First-principles data

Q: What does PET-OMat-S (machine-learned potential) give for CuAu-ordered GaP0.5As0.5?
A: The Hill-averaged shear modulus G_H is 42.43 GPa, the Hill-averaged Young's modulus is 104.7 GPa, the elastic stiffness coefficient c11 is 129.5 GPa, the elastic stiffness coefficient c12 is 21.04 GPa, the elastic stiffness coefficient c13 is 45.54 GPa and the elastic stiffness coefficient c33 is 106.6 GPa.

Q: What does PET-OMat-S (machine-learned potential) give for MnFe2Pd3Ni6 intermetallic (Pmm2, no. 25)?
A: The Hill-averaged shear modulus G_H is 78.47 GPa, the Hill-averaged Young's modulus is 203.1 GPa, the ν (Hill average) is 0.294, the isotropic aggregate V_P is 5.362 km s⁻¹, the polycrystalline transverse sound velocity is 2.896 km s⁻¹ and the elastic Debye temperature θ_D is 415.8 K.

Q: What does PET-OMAD-S (machine-learned potential) give for ordered Hf0.5Zr0.5N (P-6m2, no. 187)?
A: The Hill-averaged shear modulus G_H is 150.1 GPa, the Hill-averaged Young's modulus is 371.4 GPa, the elastic stiffness coefficient c11 is 447.2 GPa, the elastic stiffness coefficient c12 is 149.4 GPa, the elastic stiffness coefficient c13 is 117.8 GPa and the elastic stiffness coefficient c33 is 458.0 GPa.

Q: What does PET-MAD-S 1.6 (machine-learned potential) give for Ga3Al3N5P (P3m1)?
A: The Hill-averaged shear modulus G_H is 87.95 GPa, the Hill-averaged Young's modulus is 224.7 GPa, the elastic stiffness coefficient c11 is 280.7 GPa, the elastic stiffness coefficient c12 is 116.0 GPa, the elastic stiffness coefficient c13 is 98.63 GPa and the elastic stiffness coefficient c33 is 325.0 GPa.

Q: What does PET-MAD-S 1.6 (machine-learned potential) give for rock-salt TiC (fixed TiN cell)?
A: The Hill-averaged shear modulus G_H is 204.2 GPa, the Hill-averaged Young's modulus is 504.1 GPa, the elastic stiffness coefficient c11 is 659.6 GPa, the elastic stiffness coefficient c12 is 145.0 GPa, the elastic stiffness coefficient c44 is 174.8 GPa and the ν (Hill average) is 0.235.
In the lab, unstrained TiC (Fm-3m) shows a shear modulus of 186 GPa (single crystal, 298 K), a Young's modulus of 460 GPa (293 K), a C11 of 514.5 GPa, a C12 of 113 GPa and a C44 of 175 GPa. In the lab, unstrained TiC (rock salt, Fm-3m) shows a Poisson's ratio of 0.182.

Task: estimate the PET-OMat-S (machine-learned potential) result for the lanthanum gallium aluminum oxide La2GaAlO6 (P4/mmm, no. 123).
Answer: Hill-averaged shear modulus G_H 109.8 GPa, Hill-averaged Young's modulus 274.5 GPa, elastic stiffness coefficient c11 312.1 GPa, elastic stiffness coefficient c12 119.3 GPa, elastic stiffness coefficient c13 118.7 GPa and elastic stiffness coefficient c33 309.4 GPa

Task: estimate the SevenNet-0+D3(BJ) (machine-learned potential) result for Ga5Al3Se6S2 (P3m1, no. 156).
Answer: Hill-averaged shear modulus G_H 14.12 GPa, Hill-averaged Young's modulus 36.27 GPa, elastic stiffness coefficient c11 71.77 GPa, elastic stiffness coefficient c12 26.07 GPa, elastic stiffness coefficient c13 7.21 GPa and elastic stiffness coefficient c33 42.89 GPa

Q: What does CHGNet 0.3.0 (machine-learned potential) give for fcc Ni?
A: The Hill-averaged shear modulus G_H is 68.71 GPa, the Hill-averaged Young's modulus is 186.4 GPa, the elastic stiffness coefficient c11 is 268.5 GPa, the elastic stiffness coefficient c12 is 189.8 GPa, the elastic stiffness coefficient c44 is 99.73 GPa and the ν (Hill average) is 0.356.
In experiments on it, the shear modulus is 78 GPa (approximate), the Young's modulus is 200 GPa (annealed), the C11 is 246.5 GPa (fcc), the C12 is 147.3 GPa (single crystal, 293 K, adiabatic), the C44 is 124.7 GPa (fcc) and the Poisson's ratio is 0.3 (fcc).